First-principles data

We ran MACE-MPA-0 (machine-learned potential) on V₄AlSn (I422) and found that its heat of formation is 0.2 eV per atom.
When K2GeBr6 (I4/m) is calculated with PBEsol, the median optical transition energy E_med is 6.580 eV.
When Sc₅Ag₄Zn (P4/mmm) (under uniaxial strain of -4.5% in the [110] direction) is calculated with LDA, the calculated energy band gap is 0.0 eV.
We ran PBEsol on KAgC₂N₂ (R3̄m) (under uniaxial strain of -2% in the [11̄00] direction) and found that its average lateral strain is 0.495 %.
We ran PBEsol on Ba₄PbO₅ (I4) and found that its volume is 20 Å^3/atom.
We ran SevenNet-l3i5 (machine-learned potential) on ordered Al₄.₅Ga₁.₅N (P3̄m1) and found that its K0 is 60 GPa.
We ran PBEsol on BeCd₄S₅ (I4̄) and found that its CBM effective mass is 0.16 m_e.
When alpha-NaHg (under 3 GPa) is calculated with PBEsol, the longest Na–X distance (X = first-shell neighbor) is 4.323 Å and the (V − V0)/V0 is -11.45 %.
We ran PET-OMat-S (machine-learned potential) on Ba₅Mg (P4/mmm) and found that its lowest zone-center optical phonon frequency (negative if imaginary) is 27.92 cm-1.
We ran r2SCAN on ordered RbTe₀.₇₅Se₀.₂₅ (Pm) and found that its volume is 39 Å^3/atom.
We ran r2SCAN on Ag₃Zn₂F₇ (I4/mmm) (under 4 GPa) and found that its CBM effective mass is 0.43 m_e.
We ran r2SCAN on ordered Ge₀.₇₅Sn₀.₂₅Se₀.₅Te₀.₅ (P4mm) and found that its calculated energy band gap is 0.4 eV.
When YGa₃Al₂N₆ (C222) is calculated with mBJ, the hole effective mass (harmonic mean over directions) is 2.140 m_e.
We ran N12 on Zr₄MoCN₄ (Imm2) (remark: doubtful: it includes the strain energy of another functional's geometry) and found that its heat of formation is -1.3 eV per atom.
We ran HSE06 on Ru₂BC (P6̄m2) and found that its calculated energy band gap is 0.0 eV.
Measurements on PbS (halite, Fm-3m) find a hole mass of 0.1 m_e (density-of-states). When PbS (R3m) is calculated with PBEsol, the hole effective mass (harmonic mean over directions) is 0.559 m_e.
When FePd₂Ni₅ (I4/mmm) (under 3 GPa) is calculated with PBEsol, the net magnetization is 0.8 Bohr magnetons per atom.
When CuCoSnSe₄ (Imma) (+3% (001) biaxial strain) is calculated with HSE06, the longest Se–X distance (X = first-shell neighbor) is 2.696 Å and the out-of-plane strain ε⊥ for the (001) orientation is -2.821 %.
We ran LDA on CoIrNi₂Si₄ (Pmm2) and found that its DOS near EF (about ±0.2 eV) is 0.370 states/eV per atom and its largest atomic spin magnetic moment is 0.076 μB.
As measured, C18H14N2O2S2 (P21/c) has a volume of 10.31 Å³/atom (296 K, diffraction). We ran rVV10 on C₁₈H₁₄N₂O₂S₂ (P2₁/c) and found that its volume is 10 Å^3/atom.
When Mg₂ZnBN₃ (P6₃/mmc) is calculated with PET-OMAD-S (machine-learned potential), the K0 is 115 GPa.
When Cs₂LiCrBr₆ (P3̄m1) (moments aligned in the same direction) is calculated with r2SCAN, the net magnetization is 0.3 Bohr magnetons per atom.
We ran PET-OMat-S (machine-learned potential) on Yb₂FeH₆ (Fm3̄m) and found that its K0 is 97 GPa.
When ordered Ti₂MnRh₂AuAl₁.₅Ga₀.₅ (Fmm2) (under uniaxial strain of +1.5% in the [010] direction) is calculated with r2SCAN, the longest Al–X distance (X = first-shell neighbor) is 3.309 Å and the average lateral strain is -0.477 %.